Calculated properties

With r2SCAN, we obtain for ZrHfGe2O8 (I-4m2) a unit cell dimension a of 6.692 angstrom, a lattice constant c of 6.267 angstrom, a mass density of 6.426 g/cm^3, a mean nearest-neighbor separation of 1.806 angstrom and a mean interatomic distance between germanium and its 4 nearest neighbouring atoms of 1.742 angstrom.
Calculations on Cu2LuLaO2Te2 (P4mm) with HSE06 yield a calculated band gap of 1.94 eV.
Calculations on CuCo4Lu5 (P4/mmm) with PBEsol yield a N(E) within ~0.2 eV of EF of 0.587 states/eV per atom, a spin polarisation of the electronic states near the Fermi level of 1.93 % and a maximum atom-resolved spin moment of 0.430 μB.
Calculations on VZr2Ta2N5 (P-6m2) with LDA (remark: doubtful: it includes the strain energy of another functional's geometry) yield a ΔEf of -1.56 eV/atom.
Calculations on SnSc2MgO6 (R3) with r2SCAN (remark: doubtful) yield a hole eff. mass (directional harmonic avg.) of 8.189 m_e.
Calculations on MoScN3 (Ama2) with M06-2X yield a calculated band gap of 4.48 eV.
Calculations on ZnTiO3 (Pnma) (on the lattice of ZnZrO3) with PBEsol yield a lowest zone-center optical phonon frequency (negative if imaginary) of -234.1 1/cm and a directionally averaged long-wavelength refractive index of 2.678.
Calculations on In3Ni2 (P-3m1) (uniaxial [11-20] strain of -0.8%) with r2SCAN yield an atomic volume of 17.5 Å3/atom. Measurements on unstrained In3Ni2 (P-3m1) find a volume of 17.65 Å³/atom (diffraction).
With r2SCAN, we obtain for HfCu2As2 (P-3m1) a ΔEf of -0.51 eV/atom.
Calculations on ZrAg3KSe4 (P-43m) (uniaxial [110] strain of +1.6%) with HISS (remark: without LO-TO splitting) yield a top zone-centre optical mode of 289 1/cm.
Calculations on ZnPd3 (Pm-3m) (-0.75% (001) biaxial strain) with HSE12 yield a N(E) within ~0.2 eV of EF of 0.653 states/eV per atom, a mean Fermi velocity ⟨vF⟩ of 4.987 10⁵ m/s, a strain energy of -2.230 meV/atom and a mean in-plane stress σ∥ (positive = tensile) of 1.427 GPa.
Calculations on AlGa3As2Sb2 (R3m) (ε = +2% along [1-100], all other strain components zero) with MACE-MPA-0 (machine-learned potential) yield a strain energy of 2.978 meV/atom and a stress along the uniaxial loading direction (positive for tension) of 1.757 GPa.
Calculations on chalcopyrite ZnGeAs2 (I-42d) (+3.6% biaxial strain in the (110) plane) with r2SCAN yield a strain energy of 26.17 meV/atom and a mean in-plane stress σ∥ (positive = tensile) of 4.903 GPa.
Calculations on Mo3Ta (P4/mmm) with rSCAN yield a N(E) within ~0.2 eV of EF of 0.484 states/eV per atom and a mean Fermi velocity ⟨vF⟩ of 6.928 10⁵ m/s.
Calculations on PbCdAg2Te4 (I-42m) with PET-OMat-S (machine-learned potential) (remark: without LO-TO splitting) yield a top zone-centre optical mode of 133 1/cm.
With HSE06, we obtain for WO2Cl2 (Pmc21) a calculated direct band gap of 3.273 eV. Experiment gives WO2Cl2 (Cc) a band gap of 2.8 eV (UV-vis diffuse reflectance).
With r2SCAN, we obtain for InSc3N4 (I4/mmm) (at a pressure of 4.5 GPa) a unit cell dimension a of 4.516 angstrom, a lattice constant c of 9.059 angstrom, a mass density of 5.497 g/cm^3, a mean nearest-neighbor separation of 2.232 angstrom, a distance from nitrogen to the closest atom in its first coordination shell of 2.188 angstrom and a distance from nitrogen to the furthest atom in its first coordination sphere of 2.341 angstrom.
With MACE-MPA-0+D3(BJ) (machine-learned potential), we obtain for Sc4O4IBr3 (Cm) a ΔEf of -2.97 eV/atom.
Calculations on HfO2 (Pa-3) with MACE-MPA-0 (machine-learned potential) yield an atomic volume of 11.5 Å3/atom. As measured, HfO2 (P21/c) has a volume of 11.53 Å³/atom (diffraction).
With r²SCAN+rVV10+SOC, we obtain for ZnCd5S3Se3 (R3) a ΔEf of -0.78 eV/atom.
With HSE06, we obtain for InZnCa4 (P4/mmm) a calculated band gap of 0.00 eV.
Calculations on α-Ga4GeO8 (C2/m) with DD-r²SCANH yield a calculated band gap of 5.69 eV.
Calculations on PdPtH6 (R-3) with HSE06 yield a bulk modulus B of 27 GPa.
With PBEsol, we obtain for Tl2Se3 (C2/c) a ΔEf of -0.02 eV/atom.
With MACE-MPA-0 (machine-learned potential), we obtain for Zn2CdMgSe2S2 (C2) (-1.5% (001) biaxial strain) an atomic volume of 23.8 Å3/atom.
Calculations on ZnGeN2 (I-42d) (+0.5% (001) biaxial strain) with HSE06 yield a calculated band gap of 2.96 eV. Experimentally, unstrained ZnGeN2 (orthorhombic, Pna21) has a band gap of 3.3 eV (direct).
With PET-MAD-S 1.6 (machine-learned potential), we obtain for Al2AsSb (R3m) (+0.5% uniaxial strain along [11-20]) an atomic volume of 26.2 Å3/atom.
With HSE06, we obtain for Cu4AuHf (F-43m) (at a pressure of 2 GPa) a N(E) within ~0.2 eV of EF of 0.386 states/eV per atom.
With PET-MAD-S 1.6+D3(BJ) (machine-learned potential), we obtain for AlGa4Sb5 (R3m) an atomic volume of 28.5 Å3/atom.
With HSE06, we obtain for TaCuSi2 (P4/nmm) (on the lattice of HfCuSi2) a N(E) within ~0.2 eV of EF of 0.187 states/eV per atom.
With PET-OMat-S (machine-learned potential), we obtain for Ca3S2Te (P-3m1) (-1.5% (0001) biaxial strain) a lowest zone-center optical phonon frequency (negative if imaginary) of 90.19 1/cm, an average κL at room temperature of 5.280 W m⁻¹ K⁻¹, a lattice thermal conductivity perpendicular to the c axis at room temperature of 5.803 W m⁻¹ K⁻¹, a lattice thermal conductivity parallel to c (300 K) of 4.233 W m⁻¹ K⁻¹ and an isotropic average of the lattice thermal conductivity tensor at room temperature in the absence of isotopic disorder of 5.437 W m⁻¹ K⁻¹.
With OFR2, we obtain for Ru5Ta (P-62m) an atomic volume of 14.1 Å3/atom.